{"compound": "rock-salt BaO", "space_group": "Fm-3m", "method": "SevenNet-l3i5 (machine-learned potential)", "cell volume per atom [A^3/atom]": 22}
{"compound": "GaAlN2", "space_group": "P4/mmm", "system": "-1% biaxial strain in the (100) plane", "method": "PBEsol+D3(BJ)", "computed band gap [eV]": 1.3}
{"compound": "tetragonal LiO", "space_group": "P42/mnm", "method": "LDA", "remark": "without LO-TO splitting", "highest-frequency Γ mode without LO–TO splitting [1/cm]": 907, "experimental value": "LiO (P63/mmc): highest zone-centre phonon 790 cm⁻¹ (powder, Raman)"}
{"compound": "cubic TiNbVW", "space_group": "F-43m", "system": "+1.5% (001) biaxial strain", "method": "optB88-vdW", "cell volume per atom [A^3/atom]": 16}